DFT results

formula & symmetry & theory & remark & result & lab value \\
\hline
Mn3O4 & I41/amd & rev-vdW-DF2 & - & spin moment of Mn 3.69 μB & ordered moment 3.25 μB (hausmannite, for Mn, 4.7 K, octahedral B' site) \\
tetragonal dimanganese antimonide & - & HSE06+D3 & D3 may have made this false & spin moment of Mn 4.50 μB & ordered moment 2.1 μB (Cu2Sb type, for Mn, Mn1 site, antiparallel to Mn2) \\
sodium manganese trifluoride & #62 & r2SCAN+D4 & - & spin moment of Mn 4.21 μB & - \\
Cu2MnAl Heusler alloy & #225 & BLYP & - & spin moment of Mn 3.39 μB & ordered moment 4 μB (Heusler, for Mn) \\
half-Heusler MnIrSn & - & RPBE & - & spin moment of Mn 3.64 μB & - \\
pyrite-type manganese disulfide & - & r2SCAN+D4 & - & spin moment of Mn 4.25 μB & ordered moment 5 μB (for Mn, 4.2 K) \\
MnPd & Pm-3m & rVV10 & - & spin moment of Mn 3.71 μB & MnPd (CuAuI type, P4/mmm): ordered moment 4.4 μB (for Mn, 298 K, neutron diffraction) \\
AlB2-type manganese diboride & #191 & LDA & - & spin moment of Mn 1.86 μB & ordered moment 2.6 μB (for Mn, 77 K) \\
manganese(II) bromide & #164 & vdW-DF3-opt2 & - & spin moment of Mn 4.35 μB & ordered moment 5 μB (CdI2 type, for Mn) \\
barium manganite & #186 & PBE+U & - & spin moment of Mn 2.65 μB & BaMnO3 (P63/mmc): ordered moment 1.31 μB (for Mn, 1.7 K, neutron powder diffraction) \\
Heusler Mn2VGa & #225 & GGA-PBE & - & spin moment of Mn 1.40 μB; spin moment of V 0.77 μB & ordered moment -1.28 μB (for Mn, 295 K, neutron diffraction at room temperature), ordered moment 0.71 μB (for V, 295 K, neutron diffraction at room temperature) \\
Mn3Sn & P63/mmc & OFR2 & - & spin moment of Mn 2.36 μB & ordered moment 2.54 μB (single crystal, for Mn, single-crystal neutron diffraction at 300 K) \\
L12 Mn3Ir & Pm-3m & AM05 & - & spin moment of Mn 2.22 μB & ordered moment 2.6 μB (L12 (AuCu3 type), for Mn) \\
pyrite-type manganese ditelluride & - & vdW-DF-cx & - & spin moment of Mn 2.68 μB & ordered moment 5 μB (cubic, for Mn, 4.2 K) \\
manganese tetraboride & #14 & vdW-DF2 & - & spin moment of Mn 0.00 μB & - \\
half-Heusler MnPtSn & F-43m & r2SCAN+rVV10 & - & spin moment of Mn 4.05 μB & ordered moment 3.52 μB (cubic half-Heusler, for Mn, 2 K, powder neutron diffraction) \\
helvine (Be3Mn4Si3O12S) & - & PBE+D3 & D3 may have made this false & spin moment of Mn 3.90 μB & - \\
Sm2Mn3Sb4S12 & #12 & revPBE & 4f moments left out & spin moment of Mn 4.17 μB & - \\
full-Heusler Ru2MnSi & - & optB88-vdW & - & spin moment of Mn 2.94 μB & - \\
CdI2-type manganese(II) iodide & - & revPBE & it relaxed far from the starting structure & spin moment of Mn 4.48 μB & ordered moment 4.6 μB (CdI2 type, for Mn, helimagnetic phase) \\
La4Cu6MnS10 & #2 & rVV10 & - & spin moment of Mn 4.16 μB & - \\
FeB-type MnB & Pnma & LAK & - & spin moment of Mn 2.51 μB & - \\
Heusler Ru2MnGa & - & RPBE & - & spin moment of Mn 2.68 μB & - \\
jacobsite (manganese ferrite) & - & LAK & - & spin moment of Mn 3.85 μB; spin moment of Fe 3.95 μB & ordered moment 4.6 μB (spinel, for Mn, 4.2 K, tetrahedral A site, neutron diffraction), ordered moment 4.6 μB (spinel, for Fe, 4.2 K, octahedral B-site average, about 90% Fe, rest Mn, neutron diffraction) \\